First-principles data

Within DFT (PBE), Hg6Si2O7 (C2/m) is found to have a crystal density of 8.31 g/cc, an E_hull (compound itself excluded from the hull) of -19 meV per atom and an atomization energy per atom of 3.39 eV atom⁻¹. Experimentally, it has a density of 9.4 g/cm³ (edgarbaileyite, directly measured).
Within r²SCAN+rVV10, Ag2PdF6 (P-3m1) is found to have a ΔHf of -1.43 eV atom⁻¹.
AlCsSe3Zn (Pm, no. 6) was studied in DFT (r2SCAN), where its calculated lowest direct bandgap equals 1.71 eV.
HoNaS2 (R-3m, no. 166) was studied in DFT (r2SCAN), where its cell volume per atom equals 22.3 Å³ per atom. In the lab, HoNaS2 (R-3m) shows a volume of 22.39 Å³/atom (293 K, diffraction).
Within DFT (PBE), B6Eu (Pm-3m, no. 221) is found to have a cell volume per atom of 10.2 Å³ per atom. In experiments on B6Eu (Pm-3m), the volume is 10.51 Å³/atom (diffraction).
Within DFT (r2SCAN), BiNa2Tl (Fm-3m, no. 225) (temperature: 300, doping: 20) is found to have a Fermi surface complexity factor at 300 K for an electron concentration of 10²⁰ cm⁻³ of 6.6 and a Fermi surface complexity factor at 300 K for a hole concentration of 10²⁰ cm⁻³ of 37.3.
Br2P4Si4Zn (R-3m, no. 166) was studied in hybrid DFT (HSE06), where its calculated lowest direct bandgap equals 2.51 eV.
Within DFT (r2SCAN), As2BeCa2 (Cmce, no. 64) is found to have a net spin moment of 0.00 μB per atom.
Within DFT (r2SCAN), HfMn3Rh4 (Im-3m, no. 229) is found to have a net spin moment of 1.70 μB per atom.
Within DFT (r2SCAN), RhScSi2 (Cmcm, no. 63) is found to have a cell volume per atom of 15.1 Å³ per atom. In experiments on RhScSi2 (Pnma), the volume is 15.06 Å³/atom (diffraction).
Within DFT (r2SCAN), B2 DyMg is found to have a cell volume per atom of 27.2 Å³ per atom. In experiments on DyMg (Pm-3m), the volume is 27.13 Å³/atom (diffraction).
CGe2Ni6 (P-62m, no. 189) was studied in DFT (r2SCAN), where its ΔHf equals -0.08 eV atom⁻¹.
Ce2Cu6Mn2Zn9 (R-3m, no. 166) was studied in DFT (PBE), where its crystal density equals 7.71 g/cc, its E_hull (compound itself excluded from the hull) equals 51 meV per atom, its atomization energy per atom equals 2.65 eV atom⁻¹ and its N(EF) equals 0.97 per eV per atom.
Within DFT (r2SCAN), MnCoRhP (P4/nmm) is found to have a cell volume per atom of 12.2 Å³ per atom.
NaRbS (P4/nmm, no. 129) was studied in hybrid DFT (HSE06), where its net spin moment equals 0.00 μB per atom.
Within DFT (r2SCAN), B4CN3 (P-43m, no. 215) is found to have a crystal density of 3.30 g/cc, an E_hull (compound itself excluded from the hull) of 292 meV per atom, an atomization energy per atom of 6.61 eV atom⁻¹ and a N(EF) of 0.27 per eV per atom.